DFT results

Calculations on Ta8CuAuAlGa (P422) with DFT (r2SCAN) yield a V/N of 17.0 Å³/atom. With revM06, we obtain for SrSiH6 (R-3m, #166) a V/N of 10.0 Å³/atom. Calculations on Sc2Pd2Ga (Immm, #71) with DFT (r2SCAN) yield a V/N of 18.1 Å³/atom. With hybrid DFT (HSE06), we obtain for Ga2Si2O7 (C2/m, #12) a V/N of 10.4 Å³/atom. With DFT (r2SCAN), we obtain for ZrAgInSn (Pmmm, #47) a V/N of 21.0 Å³/atom. With PET-OMat-S (machine-learned potential), we obtain for ZrNi2 (I4/mmm, #139) a V/N of 14.5 Å³/atom. Experiment gives ZrNi2 (Fd-3m) a volume of 13.84 Å³/atom (diffraction). With WC, we obtain for BaMgLa2O5 (Immm, #71) a V/N of 15.3 Å³/atom. With DFT (r2SCAN), we obtain for Ru2Co2CuAl5 (P4/mmm, #123) a V/N of 12.5 Å³/atom. With SevenNet-0 (machine-learned potential), we obtain for ordered Rb0.8K0.2H (R-3m, #166) a V/N of 27.1 Å³/atom. Calculations on Bi2AsTe (R-3m, #166) with DFT (r2SCAN) yield a V/N of 30.1 Å³/atom. Calculations on La3As2S (Immm, #71) with PET-OMat-S (machine-learned potential) yield a V/N of 28.3 Å³/atom. Calculations on Pd10Au2In3Bi (Pmmm, #47) with PET-OMAD-S (machine-learned potential) yield a V/N of 16.2 Å³/atom. With DFT (r2SCAN), we obtain for AgInSeTe (Cc) a V/N of 30.9 Å³/atom. With EAM (force field), we obtain for Ta2W (I4/mmm) a V/N of 17.2 Å³/atom. Calculations on SrAgO2 (C2/m, #12) with DFT (r2SCAN) yield a V/N of 15.5 Å³/atom. Calculations on Zn2Hg3SeTe4 (C2, #5) with Stillinger-Weber (force field) yield a V/N of 30.2 Å³/atom. With DFT (r2SCAN), we obtain for dittmarite-type KH2NiPO5 a V/N of 10.7 Å³/atom. With hybrid DFT (HSE06), we obtain for ordered Ti5Ta0.5Nb0.5 (C2/m, #12) a V/N of 17.4 Å³/atom. With DFT (r2SCAN), we obtain for ZrPt4Au4 (I4/mmm) a V/N of 16.7 Å³/atom. With PET-OMAD-S (machine-learned potential), we obtain for YLu2Au5 (Amm2, #38) a V/N of 20.9 Å³/atom. With PET-OMAD-S (machine-learned potential), we obtain for TaV2Si6 (C222, #21) a V/N of 13.1 Å³/atom. Calculations on Li6TaNbO8 (P-1) with DFT-PBEsol yield a V/N of 9.2 Å³/atom. With PET-OMat-S (machine-learned potential), we obtain for Ca2Mn2CuNiAs4 (I2_12_12_1, #24) a V/N of 17.7 Å³/atom. Calculations on NiTi (Pnma, #62) with MEAM (force field) yield a V/N of 13.2 Å³/atom. Measurements on NiTi (P21/m) find a volume of 13.69 Å³/atom (diffraction). Calculations on Ni2AuCu (P4mm) with DFT-PBEsol yield a V/N of 12.3 Å³/atom. With hybrid DFT (HSE06), we obtain for InGa2AlAs4 (C2, #5) a V/N of 24.2 Å³/atom. Calculations on MgCd2Se3 (C2/m, #12) with hybrid DFT (HSE06) yield a V/N of 22.2 Å³/atom. With DFT-PBEsol, we obtain for K4ThO4 (C2/m, #12) a V/N of 20.6 Å³/atom. Calculations on Ba3Ta2CrO9 (P-3m1, #164) with DFT-PBEsol yield a V/N of 13.0 Å³/atom. With PET-OMAD-S (machine-learned potential), we obtain for HfZr2 (P6/mmm) a V/N of 21.9 Å³/atom. Calculations on CaC6 (R-3m, #166) with DFT (r2SCAN) yield a V/N of 10.3 Å³/atom. With DFT (r2SCAN), we obtain for Hf4Co2Ni2Si5Ge3 (Cm, #8) a V/N of 14.4 Å³/atom.